r²SCAN+U gives Co2F7 (space group C2/c) a crystallographic density Dx of 3.48 g/cm³ and an energy relative to competing phases of 14 meV atom⁻¹.
r²SCAN+rVV10 predicts that CuAlGeSe4 (space group I-4) has a volume of 23.3 A^3/atom.
HSE06+D3 predicts that LiSnF3 (space group R-3) has a volume of 12.8 A^3/atom.
r2SCAN predicts that U2TaC3 (space group P6_3/mmc) has a volume of 13.4 A^3/atom.
r2SCAN predicts that Ta2WC3 (space group P6_3/mmc) (no spin) has a heat of formation of -0.41 eV per atom.
r2SCAN predicts that NdSb (space group Fm-3m) has a crystallographic density Dx of 6.73 g/cm³, an energy relative to competing phases of -279 meV atom⁻¹ and a Fermi-level density of states of 0.11 per eV per atom.
r2SCAN gives V2SiO4 (space group P-3m1) a net magnetic moment μ of 0.00 μB/atom.
r2SCAN predicts that LuScF6 (space group Fm-3m) has a crystallographic density Dx of 3.89 g/cm³ and an atomization energy per atom of 5.99 eV per atom.
r²SCAN+rVV10 gives LiEuF3 (space group Pnma) a largest site-resolved magnetic moment of 6.77 μ_B, a magnetic polarization J of 1.43 T and a magnetic energy difference ΔE = E_other − EFM (lowest-energy other order) of 2 meV per magnetic atom.
G0W0@r²SCAN gives Ra2SrMoO6 (space group R-3) (start: r²SCAN) a minimum direct G0W0 band gap (r2SCAN starting point) of 3.84 eV and an Eg,dir − Eg (G0W0 on r2SCAN) of 0.00 eV.
r²SCAN+D4 gives Zn(IO3)2 (space group P2_1) a volume of 14.4 A^3/atom.
Experiment gives ScRh (Pm-3m) a formation enthalpy of -189 kJ/mol. r2SCAN predicts that B2 ScRh (space group Pm-3m) has a heat of formation of -1.07 eV per atom.
PBE predicts that Co2Be7Si2 (space group Cm) has a crystallographic density Dx of 4.04 g/cm³, an energy relative to competing phases of 49 meV atom⁻¹, an atomization energy per atom of 4.30 eV per atom and a Fermi-level density of states of 0.06 per eV per atom.
r²SCAN+rVV10 gives MgAl2Se4 (space group Fd-3m) a volume of 22.0 A^3/atom.
HSEsol gives CsTlSn2Se6 (space group P1) a computed band gap of 1.97 eV.
PBE gives YFe3Co2 (space group P6/mmm) a heat of formation of -0.10 eV per atom.
r2SCAN predicts that RbVN2 (space group Cmce) has a heat of formation of -0.93 eV per atom.
r²SCAN+rVV10 gives InSeCl (space group P3m1) a net magnetic moment μ of 0.00 μB/atom.
r2SCAN predicts that KFe2F6 (space group P4/mmm) has a heat of formation of -2.69 eV per atom.
r2SCAN predicts that BaMn2AsO6 (space group Cm) has a computed band gap of 1.06 eV.
In the lab, BiCu3S3 (P212121) shows a smallest direct gap of 1.18 eV (film, 80 K, optical absorption onset). r2SCAN gives BiCu3S3 (space group R-3) a computed smallest direct gap of 0.96 eV.
r²SCAN+rVV10 gives Mn2ReCl7 (space group C2) (remark: the magnetic order is undecided) a largest site-resolved magnetic moment of 4.39 μ_B, a magnetic polarization J of 0.00 T and a magnetic energy difference ΔE = E_other − EFM (lowest-energy other order) of -26 meV per magnetic atom.
Measurements on GdAg2 (I4/mmm) find a volume of 21.84 Å³/atom (diffraction). r²SCAN+rVV10 gives GdAg2 (space group Imma) a volume of 21.8 A^3/atom.
r2SCAN gives Rb2BiCl4 (space group I4/mcm) a heat of formation of -1.72 eV per atom.
r²SCAN+D4 predicts that PtTeSe (space group P3m1) has a volume of 22.8 A^3/atom.
r2SCAN gives Cs4Ni3PtO8 (space group Amm2) a crystallographic density Dx of 4.74 g/cm³, an atomization energy per atom of 4.07 eV per atom and a Fermi-level density of states of 0.166 per eV per atom.
r²SCAN+U gives LiMn3Cr2O8 (space group P1) a volume of 10.5 A^3/atom.
r2SCAN gives CaMgV2O4 (space group R-3m) a largest site-resolved magnetic moment of 2.12 μ_B, a magnetic polarization J of 0.00 T and a magnetic energy difference ΔE = E_other − EFM (lowest-energy other order) of -229 meV per magnetic atom.
r2SCAN predicts that Sr2ScRuO6 (space group P2_1/m) has a heat of formation of -2.74 eV per atom.
r²SCAN+rVV10 predicts that Tl2HgGeS4 (space group I-42m) has a heat of formation of -0.43 eV per atom.
r2SCAN predicts that MgSn2F6 (space group Pnnm) has a crystallographic density Dx of 4.28 g/cm³, an energy relative to competing phases of 24 meV atom⁻¹ and an atomization energy per atom of 4.36 eV per atom.
r2SCAN predicts that Rb2ThF6 (space group P-62m) has a net magnetic moment μ of 0.00 μB/atom.